Q: What does LAK on r2SCAN geometries give for a Zn atom (bonded to 4 O at 1.92 to 2.14 Å) in amorphous In-Zn oxide (In:Zn = 1:1) (defect-free, quenched sample 1) (remark: such values missed their lab check; a learned potential made the glass)?
A: The nuclear quadrupole coupling constant C_Q of ⁶⁷Zn is 33.4 MHz.

Task: estimate the r2SCAN result for interstitial Pt in Pt2Al3 (P-3m1) (in an open site, not as a dumbbell, lowest such form found).
Answer: relaxation volume in a 135-site supercell 5.5 Å³ and Bader charge of the Pt interstitial -1.67 e

Q: What does ωB97M(2) with measured sublimation enthalpies and rev-vdW-DF2's formation energy of the solid give for the reaction TiCpCl3(g) + 12 Al(CH3)2Cl(g) → Al3Ti(s) + 6 Al(CH3)Cl2(g) + 3 AlCl(g) + 5/2 C2H2(g) + 18 CH3(g) (remark: the same calculation in ωB97M-V missed its lab check)?
A: The reaction enthalpy at 298 K is 41.46 eV.

Task: estimate the transition-state theory on rev-vdW-DF2//r2SCAN+rVV10 result for the reaction MoO2Cl2 → MoO2Cl* + Cl* at a full inhibitor layer of aniline (bound by aniline → C6H6N* + ½ H2; 2.6 per nm²) on pristine Mo(110) (1.54 nm² cell, gas at 10 Pa) (remark: not checked against measurements; from a constrained structure, not a true saddle; the adsorbed precursor is ionized, so this holds only at about one per cell; the top may be a constrained point on the way into the layer; with estimated vibrations).
Answer: log10 of the surface reaction rate constant relative to the adsorbed state, k in s⁻¹, T = 400 °C 4.4

Task: estimate the scalar-relativistic r2SCAN result for an isolated pair of neutral As and Ba atoms (lowest electronic state found).
Answer: highest occupied one-electron energy level at an internuclear separation of 2.2 Å -3.59 eV and highest occupied one-electron energy level at an internuclear separation of 2.4 Å -3.54 eV

Q: What does r2SCAN give for (Mg, Ti)-codoped w-AlN with Mg on 16.7% and Ti on 16.7% of cation sites ((0001) film at +1% biaxial strain, one quasi-random Al32Mg8Ti8N48 cell) (remark: not checked against measurements)?
A: The static dielectric constant in the c-plane, strain-clamped is 9.52 and the low-frequency dielectric constant for E ∥ c, clamped cell is 12.18.

Q: What does r2SCAN on HSE06 geometries give for a Fe dopant on a Hf site in m-HfO2 (charge -1, spin 5/2, about C1 symmetry, nucleus: O with 2 Hf at 2.02 to 2.03 Å and 1 Fe at 2.06 Å, 2.06 Å from the atom with the most spin)?
A: The ¹⁷O nuclear quadrupole coupling e²Qq/h is -1.14 MHz and the spin-up minus spin-down electron count in the atom's Voronoi cell is 0.133 electrons.

Task: estimate the ωB97X-D3(BJ) result for gaseous AlH3(py)⁺ (doublet, cation of: trihydrido(pyridine)aluminium).
Answer: shortest Al–H bond length (central atom to ligand) 1.556 Å, maximum Al–H distance (central atom to ligand) 1.677 Å, interatomic distance d(Al-N) 1.916 Å, smallest H–Al–H valence angle 54 degrees, θ_max(H–Al–H) 130 degrees and smallest angle between Al–H and Al–N bonds at the same Al atom 107 degrees

Task: estimate the LAK on r2SCAN geometries result for an O atom (bonded to 3 In; 3.10 Å from the defect) at interstitial H (charge +1; as a hydroxyl; nearest metals Ga at 2.3 Å, Ga at 2.4 Å, Ga at 2.6 Å, Zn at 2.7 Å and In at 2.7 Å) in amorphous oxide with a metal composition of In:Ga:Zn = 2:2:1 (remark: such values missed their lab check; a learned potential made the glass).
Answer: C_Q(¹⁷O) 4.57 MHz

Q: What does transition-state theory on ωB97M-V//r2SCAN+rVV10 with a CCSD(T) cluster correction give for the reaction H2O(g) → OH* + H* (dissociative adsorption; OH goes to the Si atom and H to the Ge atom) at the two atoms of one dimer (bare Si and bare Ge) on Si(001)-(2×1) with all other surface sites capped by H (2.36 nm² cell) (remark: r2SCAN+rVV10 missed its lab check on barriers)?
A: The log₁₀ of the rate of crossing the barrier from the gas, per free site, in s⁻¹, at p = 1 Torr and T = 400 °C is 4.6, the log₁₀ of the rate of crossing the barrier from the gas, per free site, in s⁻¹, at p = 1 Torr and T = 600 °C is 4.1, the log₁₀ of the rate of crossing the barrier from the gas, per free site, in s⁻¹, at p = 1 Torr and T = 800 °C is 3.8, the log₁₀ of the rate of crossing the barrier from the gas, per free site, in s⁻¹, at p = 1 Torr and T = 1000 °C is 3.7, the log k (base 10, s⁻¹) referenced to the adsorbed state, T = 400 °C is 9.8 and the log k (base 10, s⁻¹) referenced to the adsorbed state, T = 600 °C is 10.4.

Q: What does transition-state theory on rev-vdW-DF2//r2SCAN+rVV10 give for the reaction O-H* + Ru(tmm)(CO)3 → O-Ru(CO)3(tmm·H)* (Ru(tmm)(CO)3 = tricarbonyl(trimethylenemethane)ruthenium) at a full inhibitor layer of trimethoxy(propyl)silane (bound by Si(nPr)(OMe)3 + H* → SiC5H13O2* + CH4O; 1.8 per nm²), less one molecule per cell, on TiN(111) surface with a full O monolayer at bulk-continuation N sites, one in three O present as O-H (1.62 nm² cell, gas at 10 Pa) (remark: not checked against measurements; from a constrained structure, not a true saddle; the product can fall back, so it assumes a further step that takes 1 s; with estimated vibrations)?
A: The log10 of the net turnover frequency in s⁻¹ at 150 °C, neglecting competing reactions is -9.1, the log10 of the net turnover frequency in s⁻¹ at 250 °C, neglecting competing reactions is -10.0 and the log10 of the net turnover frequency in s⁻¹ at 350 °C, neglecting competing reactions is -10.6.

Task: estimate the RPBE//rev-vdW-DF2 result for SiO adsorbed on Mo/Si-terminated tetragonal MoSi2(110) (remark: the same calculation in rev-vdW-DF2 missed its lab check on binding energies).
Answer: adsorption Gibbs free energy ΔG_ads(T, p) at T = 200 °C and p = 10 Pa, harmonic approximation -0.46 eV, adsorption Gibbs free energy ΔG_ads(T, p) at T = 300 °C and p = 10 Pa, harmonic approximation -0.21 eV and adsorption Gibbs free energy ΔG_ads(T, p) at T = 400 °C and p = 10 Pa, harmonic approximation 0.05 eV

Task: estimate the r2SCAN-D4//ωB97X-D3(BJ) result for the gas-phase ion-pair formation e⁻ + SiH3Et → SiH2Et⁺ + H⁻ + e⁻ (remark: not checked against measurements).
Answer: thermochemical threshold at 0 K 10.23 eV

Task: estimate the HSE06 ΔSCF on r2SCAN+rVV10 geometries result for a C atom (in C3H5O2; bonded to 2 O and C) of reacted EtCOOH (split into C3H5O2 (on Si) and H (on O)) on dehydrated amorphous SiO2 surface exposing strained silicon atoms and bearing 1.4 free OH groups per square nanometer (coverage 0.69 per nm²) (remark: its lab check passed, but had no case like this; one small patch, and a learned potential made the glass; the surface is metastable, as it has a lower form; other products may be lower; less sure, as electrons probably drifted into a level that the hole pulls down).
Answer: C 1s binding energy (referenced to the vacuum level of the adsorbate-free surface, calibrated to one measured line) 295.22 eV

Task: estimate the ωB97M-V/SMD//B3LYP-D4 with no outer waters result for the aqueous [Cr(NH3)(H2O)5]³⁺ ion (octahedral, quartet).
Answer: Cr-NH3 bond order (Wiberg) 0.45, lowest Cr–H2O bond order (Wiberg) 0.32 and maximum chromium–water bond order (Wiberg) 0.36

Q: What does ωB97M-V//ωB97X-D3(BJ) give for gaseous RuMeCl2 (name: dichloro(methyl)ruthenium)?
A: The spin multiplicity of the lowest electronic state is 4.

Task: estimate the optB88-vdW//r2SCAN+rVV10 result for bis(ethylcyclopentadienyl)ruthenium adsorbed on a full inhibitor layer of hexanethiol (bound by HexSH → C6H13S* + ½ H2; 5.7 per nm²), less one molecule per cell, on pristine Ru(0001) (1.57 nm² cell) (remark: not checked against measurements).
Answer: adsorption energy for molecular (undissociated) adsorption, negative if favorable -0.76 eV

Task: estimate the RPBE//rev-vdW-DF2 result for an adlayer of CH3O on Ni/Si-terminated NiSi(111) (1.16 nm² cell) (remark: not checked against measurements; may be far too high, as forms that rebuild the surface were set aside).
Answer: mean energy of formation per adspecies at a surface density of 10.4 nm⁻², relative to CH4(g), H2O(g) and H2(g) 1.41 eV

Task: estimate the r2SCAN result for H migration by the interstitial mechanism in ZnTe (F-43m) (path: the lowest for long-range travel, charge +1) (remark: a rival form or path lies close; not checked against measurements).
Answer: lowest eigenvalue of the saddle-point elastic dipole tensor relative to the orientation-averaged ground state (positive for lattice expansion) -4.9 eV, intermediate principal component of the activation elastic dipole, saddle point minus orientation-averaged ground state (positive if it expands the crystal) -1.0 eV and highest principal value of the activation elastic dipole tensor (saddle point minus orientation-averaged ground state, positive for expansion) -0.9 eV

Task: estimate the CCSD(T)//ωB97X-D3(BJ) result for the gas-phase reaction e + BCl3(AsH3) → BCl2(AsH3) + Cl⁺ + 2e (remark: not checked against measurements).
Answer: thermochemical threshold at 0 K 17.51 eV

In the lab, Nb4B3C2 (Cmcm) shows a = 3.229, b = 37.544, c = 3.133 Å (diffraction, on the paper's own axes).
Task: estimate the r2SCAN result for Nb4B3C2 (#63) (axes c < a < b).
Answer: unit-cell edge length a 3.241 Å, b-axis lattice constant 37.619 Å and c lattice constant 3.141 Å

Task: estimate the r2SCAN+rVV10 result for one copper atom on a free-standing graphene sheet with a four-atom vacancy (a carbon atom and its three bonded neighbours removed) (where it lands) (remark: this method missed its lab check).
Answer: atom-to-midplane distance of the sheet 0.00 Å

Task: estimate the PBE0-D3(BJ)//ωB97X-D3(BJ) result for the dissociation of TeHF into TeH and F in the gas phase (remark: not checked against measurements).
Answer: 0 K bond dissociation energy 3.28 eV

Task: estimate the r2SCAN+rVV10 result for freestanding MoSi2N4 monolayer with one Mo vacancy (remark: such values missed their lab check).
Answer: (0/-1) acceptor level above the valence band 0.96 eV, (0/-1) acceptor level below the conduction band 0.95 eV, (0/-1) transition level referenced to vacuum -4.52 eV, (-1/-2) double acceptor level above the valence band 1.84 eV, (-1/-2) double acceptor level below the conduction band 0.06 eV and (-1/-2) transition level referenced to vacuum -3.63 eV

Q: What does HSE06 ΔSCF on r2SCAN+rVV10 geometries give for a Cl atom (bonded to Al; one of 3 alike) of intact adsorbed AlCl3 on chlorine-passivated Si(100)-2×1 surface with a single Cl on every dimer atom (coverage 0.85 per nm²) (remark: its lab check passed, but had no case like this)?
A: The Cl 2p3/2 binding energy (referenced to the vacuum level of the adsorbate-free surface, calibrated to one measured line) is 204.15 eV.

Task: estimate the LDA result for an 8-layer stack of BN in Ab Bc Ca Ab Bc Ca Ab Bc stacking (sites lettered from the bottom, anions in capitals) (remark: not checked against measurements).
Answer: valence band edge referenced to the upper vacuum level -5.100 eV and conduction band edge with respect to the vacuum level above the slab -1.809 eV

Q: What does harmonic transition-state theory on RPBE//rev-vdW-DF2 give for the HfN(100) surface step HfNF(a) → HfF(a) + N(a) (Hf/N-terminated face) (remark: the program warned about an electronic state; the saddle has no imaginary mode on a rigid slab)?
A: The log10 of the reverse rate constant in s⁻¹ at 300 °C, per site at unit coverages is 9.2.

Q: What does r2SCAN+rVV10 give for SiCl4(ads) on clean W(110) (coverage 0.88 per nm², intact) (remark: this method missed its lab check; at best metastable, as a reacted form is lower in r2SCAN+rVV10)?
A: The adsorbate binding energy E_b (more negative = stronger binding) is -0.73 eV.

Q: What does r2SCAN give for LuIr3B2 (#191) (remark: not checked against measurements; the lattice has imaginary phonons at 295 K in one or more functionals)?
A: The combined area of the spin-up and spin-down Fermi surfaces is 19.6 Å⁻², the mean Fermi velocity v_F is 6.16 ×10⁵ m/s and the Fermi-level DOS per atom is 0.291 states/(eV atom).

Task: estimate the CCSD(T)//ωB97X-D3(BJ) result for the gas-phase dissociation α-terpinene → C7H9 (SMILES CC1=CC=[C]CC1) + iPr (parent molecule: 1-isopropyl-4-methyl-1,3-cyclohexadiene) (remark: not checked against measurements).
Answer: 0 K bond dissociation energy 4.28 eV

Task: estimate the ωB97M-V/SMD//B3LYP-D4 result for Sn(OH)3–OSn(OH)3 + H2O (aqueous Sn–O cleavage assisted by NH3, SnO2 cluster model) (3 further explicit waters, etchant at 1 mol/L, hydrolysis) (remark: this method missed its lab check; includes the metal's uptake of water; the metal may hold too few waters; forms with a further bridge, which can be much lower, were left out).
Answer: ΔE_elec of the reactant complex vs. separated reactants -194.2 kJ/mol, electronic activation energy ΔE‡ for breaking the Sn–O bond, referenced to infinitely separated reactants -149.9 kJ/mol and relative electronic energy of the product complex (separated reactants set to zero) -157.8 kJ/mol

Task: estimate the a collision-limit estimate on PBE0-D3(BJ) result for the gas-phase reaction CrBr → Cr + Br (remark: not checked against measurements).
Answer: log10 k_∞ (s⁻¹), upper bound, 200 °C -20.1, log10 k_∞ (s⁻¹), upper bound, 300 °C -14.1 and log10 k_∞ (s⁻¹), upper bound, 400 °C -9.9